When tistarite (Ti2O3) is calculated with AM05, the magnetization M is 0.00 μB/atom. We ran r2SCAN+D4 on MoI2 [Cmce] and found that its length of lattice vector a is 16.038 Å, its length of lattice vector b is 12.684 Å and its length of lattice vector c is 12.678 Å. In the lab, MoI2 (Cmce) shows a = 15.803, b = 12.562, c = 12.562 Å (diffraction, on the paper's own axes). We ran r²SCAN on rock-salt RbI [Fm-3m] and found that its mean atomic volume is 50.7 Å^3/atom. Experiment gives it a volume of 49.47 Å³/atom (diffraction). We ran HSE06 with spin-orbit coupling on Tl2TeBr6 [P4/mnc] (geometry from r2SCAN plus rVV10 nonlocal correlation) and found that its calculated bandgap energy is 2.44 eV. In the lab, Tl2TeBr6 (P4/mnc) shows an optical gap of 2.06 eV (optical). When inverse spinel TiFe2O4 [Imma] is calculated with HSE06+D3 (remark: D3 may have made this false), the formation energy is -2.29 eV/atom. When TiFe2O4 (ulvospinel, Fd-3m) is measured, the formation enthalpy is -1497.4 kJ/mol (298.15 K). When hexagonal MnLuO3 [P6_3cm] is calculated with r2SCAN+D4, the calculated smallest direct gap is 1.01 eV. Experimentally, MnLuO3 (P63cm) has a smallest direct gap of 1.5 eV (film, direct Tauc plot). When TiBa2Ge2O8 [Cmm2] is calculated with HSE06+D3 (remark: of the electrons alone, at long wavelengths), the optical refractive index is 1.77 and the birefringence Δn is 0.0171. We ran PBE0 on Cd4As2I3 [Pa-3] and found that its calculated smallest direct gap is 2.71 eV. When InBa2SbSe5 [Cmc2_1] (geometry from r2SCAN plus rVV10 nonlocal correlation) is calculated with G₀W₀@PBE, the calculated smallest direct gap is 2.10 eV. We ran r²SCAN on L21 GaTiNi2 and found that its formation energy is -0.56 eV/atom. As measured, it has a formation enthalpy of -170 kJ/mol, or -0.4405 eV/atom (298 K, direct reaction calorimetry). We ran GGA-PBEsol on Ni2NbAl [Fm-3m] and found that its length of lattice vector a is 5.927 Å. Experiment gives it a = 5.97 Å. When vacancy-ordered double perovskite Cs2SnBr6 [Fm-3m] is calculated with PBE+D3, the formation energy is -1.29 eV/atom. We ran r2SCANh on zinc-blende ZnS and found that its highest zone-center phonon frequency with LO-TO splitting is 347 1/cm and its LO(Γ) frequency is 347 1/cm. When ZnS (F-43m) is measured, the zone-centre LO phonon is 352 cm⁻¹ (cubic, 300 K). When NaCl-type SrO is calculated with GGA-PBE, the mean atomic volume is 17.5 Å^3/atom. Experiment gives SrO (Fm-3m) a volume of 17.18 Å³/atom (diffraction). We ran r2SCANh on CsBi4Te6 [C2/m] and found that its formation energy is -0.44 eV/atom. When SnCs2P2Se6 [P2_1/c] is calculated with PBE0, the calculated bandgap energy is 3.52 eV. As measured, it has a band gap of 2.06 eV (monoclinic). We ran BEEF-vdW on AlB2-type ThSi2 and found that its formation energy is -0.61 eV/atom. Experiment gives ThSi2 (P6/mmm) a formation enthalpy of -174.1 kJ/mol (hexagonal, 298 K). When YbKSiS4 [P2_1] is calculated with revTPSS (remark: in its own antiferromagnetic order), the magnetization M is 0.00 μB/atom. We ran revTPSS on 1T-ZrSe2 [P-3m1] and found that its length of lattice vector a is 3.762 Å and its length of lattice vector c is 6.362 Å. Measurements on it find a = 3.774, c = 6.131 Å (hexagonal, single crystal). When orthorhombic BaBr2 is calculated with r2SCAN+D3, the formation energy is -2.57 eV/atom. Measurements on it find a formation enthalpy of -757.2 kJ/mol (quoted from a thermochemical compilation). We ran r2SCAN+D3 on Bi2CdS4 [C2/m] and found that its formation energy is -0.55 eV/atom. When spinel Fe2MnO4 [Fd-3m] (structure optimized with r2SCAN+U) is calculated with PBE0, the calculated bandgap energy is 2.36 eV. Experiment gives Fe2MnO4 (Fd-3m) a band gap of 1.5 eV (nanostructure, 6 nm, diffuse reflectance). We ran r2SCAN+D4 on 3R-ZrCl2 and found that its mean atomic volume is 21.9 Å^3/atom. When it is measured, the volume is 21.33 Å³/atom (diffraction). When half-Heusler BiPtLu is calculated with B3LYP, the mean atomic volume is 25.3 Å^3/atom.